Calculated properties

crystal  space group  case  experimental value  theory  remark  result
MgPbP2O8  C2/m  -  -  WC  doubtful: it includes the strain energy of another functional's geometry  formation energy from the elements -1.96 eV/atom
KTlCu₂Br₂Cl₂  #5  -  -  DFT-LDA  -  electron effective mass m* 2.05 m₀
Sr5ZnO6  C2/m  -  -  rigid-ion Morse (force field)  without LO-TO splitting  top zone-centre optical mode 504 cm-1
Cd₃Te₂Se  #36  -  -  Stillinger-Weber (force field)  -  mixing energy relative to CdSe and CdTe in the P63mc structure 6.618 meV/atom
Sr₂Rh₂GeSi  #99  -  -  OFR2  doubtful: it includes the strain energy of another functional's geometry  formation energy from the elements -0.75 eV/atom
Sc₃InN₄  #47  -1.2% biaxial strain in the (010) plane  -  HSE12  -  computed lowest direct bandgap 2.200 eV
B₃NP₂  #44  +1.5% uniaxial strain along [010]  -  PBEsol0  -  computed bandgap energy 2.08 eV
Pb₂VO₄  #139  -  -  r2SCAN meta-GGA  -  average volume per atom 13.5 A^3/atom
MnNi₃Ga₂  #164  +1.5% biaxial strain in the (0001) plane, other dimensions held  -  SevenNet-0 (machine-learned potential)  without LO-TO splitting  top zone-centre optical mode 220 cm-1
KScPo2  P63/mmc  -  -  vdW-DF-C09  without LO-TO splitting  top zone-centre optical mode 227 cm-1
Ca₂MgN₂  #12  -1% biaxial strain in the (001) plane  -  HSE06 hybrid DFT  without LO-TO splitting  top zone-centre optical mode 578 cm-1
NbRh₂Al  #225  -  -  r2SCAN meta-GGA  -  DOS near E_F (about ±0.2 eV) 1.213 states/eV per atom; average Fermi velocity 2.189 10⁵ m/s
CoSn₂  #140  +3% uniaxial strain along [110], other dimensions held  -  CHGNet 0.3.0 (machine-learned potential)  without LO-TO splitting  top zone-centre optical mode 113 cm-1
Na₂GeBr₂Cl₂  #65  +2% uniaxial strain along [010]  -  r2SCAN meta-GGA  -  lowest optical phonon frequency at Γ (imaginary shown as negative) -35.60 cm-1; relative permittivity ε_r (electronic contribution, averaged over directions) 3.439; orientationally averaged refractive index in the long-wavelength limit 1.855
MgAu₃In₂  #164  -  -  r2SCAN meta-GGA  -  DOS near E_F (about ±0.2 eV) 0.287 states/eV per atom; polarization-averaged intraband plasma energy 7.975 eV; basal-plane Drude plasma energy ħω_p 7.860 eV; ω_p ∥ c 8.199 eV; ρ × λ (directional average) 10.02 10⁻¹⁶ Ω m²; basal-plane resistivity scaling figure of merit (ρ_0λ) 10.46 10⁻¹⁶ Ω m²
Rb₂MnBr₄  #139  -  -  r2SCAN meta-GGA  not the ground state  average volume per atom 34.7 A^3/atom
Al₄SbAs₃  #4  -  -  DFT (PBEsol)  -  average volume per atom 22.2 A^3/atom
Cd3Zn2Sn  P4/mmm  -  -  r2SCAN meta-GGA  -  a-axis lattice constant 3.067 angstrom; c-axis lattice parameter 13.01 angstrom; D_calc 7.965 g/cm³; mean NN distance 2.940 angstrom; mean bond length at the Cd site for 8-fold coordination 2.970 angstrom
Zr₄S₇Te  #160  -  -  DFT (PBEsol)  -  lowest optical phonon frequency at Γ (imaginary shown as negative) 58.98 cm-1
AgHg₂InSe₃S  #8  -  -  PET-OMat-S (machine-learned potential)  -  formation energy from the elements -0.28 eV/atom
MgTiCu₄  #65  -  -  r2SCAN meta-GGA  -  DOS near E_F (about ±0.2 eV) 0.408 states/eV per atom
HfGeSe₄  #88  -  -  SevenNet-l3i5 (machine-learned potential)  -  incompressibility 71 GPa
Mg2Al3InSe8  R-3m  -  -  HSE06 hybrid DFT  doubtful  hole eff. mass (directional harmonic avg.) 1.133 m₀
Ru₅Al₂  #166  -  -  SevenNet-0 (machine-learned potential)  -  lowest optical phonon frequency at Γ (imaginary shown as negative) 51.31 cm-1
AgHg₂InSeS₃  #8  -  -  MACE-MPA-0+D3(BJ) (machine-learned potential)  -  formation energy from the elements -0.33 eV/atom
famatinite Cu₃SbS₄  #121  -  -  r2SCAN meta-GGA  -  DOS near E_F (about ±0.4 eV) 0.240 states/eV per atom
WMo₂S₅Te  #156  -  -  HSE06+D3(BJ)  -  electron effective mass m* 0.53 m₀
CaAlGa₃  #119  -  -  vdW-DF3-opt1  -  DOS near E_F (about ±0.2 eV) 0.260 states/eV per atom
Ga2Se3  Cm  -  Ga2Se3 (Cc): volume 24.56 Å³/atom (diffraction)  HSE06 hybrid DFT  -  average volume per atom 28.3 A^3/atom
W₂Cu₃Zn  #123  -  -  HSE06 hybrid DFT  -  computed bandgap energy 0.00 eV
K₂PbSTe  #11  -  -  evGW0@r²SCAN  -  computed bandgap energy 2.18 eV
Ca₂SeF₂  #139  -  -  r2SCAN meta-GGA  -  hole eff. mass (directional harmonic avg.) 0.717 m₀